DFT results

HfH₂SeS (space group C2/m, no. 12) / DFT (LDA) / calculated band gap Eg 0.60 eV
Y₂LuAlO (space group P4/mmm, no. 123), at 15 GPa / DFT (LDA) / D(E) averaged from about 0.2 eV below to about 0.2 eV above EF 0.476 states/eV per atom
Al₄N₃P (space group Cm, no. 8) / DFT (r2SCAN) / volume per atom 12.6 Å3/atom
ScGeSe₃ (space group R3̄, no. 148) / HSE06+D3(BJ) / calculated band gap Eg 1.76 eV
InGa₃Te₃Se (space group P3m1, no. 156), -0.75% biaxial strain in the (0001) plane / r2SCAN+rVV10 / calculated minimum vertical band gap 1.086 eV
CsAlSe₂ (space group C2/c, no. 15) / DFT (r2SCAN) / cell length a 7.806 Å / unit cell dimension b 12.77 Å / length of lattice vector c 6.055 Å / density 3.790 g/cm^3 / mean nearest-neighbor separation 2.748 Å / cell angle beta (conventional cell) 112.7 °
ScCu4Ga (space group F-43m) / DFT (r2SCAN) (remark: without LO-TO splitting) / maximum zone-center phonon frequency (no LO-TO splitting) 342 cm-1
BeHgCdTe3 (space group Imm2), on the lattice of BeHgZnTe3 / PBEsol+SOC / calculated minimum vertical band gap 0.502 eV
Ti₃Ru (space group Immm, no. 71), on the lattice of Zr3Ru / PET-OMat-S (machine-learned potential) / lowest zone-center optical phonon frequency (negative if imaginary) 53.16 cm-1
NiFeSe₂ (space group P4̄m2, no. 115) / hybrid DFT (HSE06) (remark: not the ground state; doubtful: it includes the strain energy of another functional's geometry) / ΔEf -0.33 eV atom⁻¹
Ga₃PSb₂ (space group P3m1, no. 156) / DFT (r2SCAN) / cell length a 4.169 Å / length of lattice vector c 20.65 Å / density 5.168 g/cm^3 / mean nearest-neighbor separation 2.516 Å
Sc₂S₂Se (space group Immm, no. 71) / hybrid DFT (HSE06) / calculated minimum vertical band gap 2.603 eV
FeCoB (space group Ima2, no. 46) / SCAN (remark: doubtful: it includes the strain energy of another functional's geometry) / ΔEf -0.28 eV atom⁻¹
MgZn₂O₃ (space group Pmn2₁, no. 31) / DD-PBE0 / calculated minimum vertical band gap 3.842 eV; vs measured: MgZn2O3 (alloy, P63mc): band gap = 3.99 eV (film, optical transmission)
MgAl₄ (space group I4/m, no. 87) / DFT-PBEsol / lowest zone-center optical phonon frequency (negative if imaginary) 177.8 cm-1 / phonon-limited basal-plane resistivity at 300 K 4.392 μΩ-cm / e-ph resistivity at 300 K (I ∥ c) 3.831 μΩ-cm / λep 0.447 / electron mean free path at 300 K 16.57 nm
Ba₂CdB₂O₆ (space group C2/m, no. 12), +1% uniaxial strain along [010] / DFT (r2SCAN) / cell length a 9.663 Å / unit cell dimension b 5.428 Å / length of lattice vector c 6.536 Å / density 5.569 g/cm^3 / mean nearest-neighbor separation 1.714 Å / minimum distance from Ba to its nearest neighbors 2.752 Å; vs measured: Ba2CdB2O6 (C2/m): a = 9.63 Å (on the paper's own axes)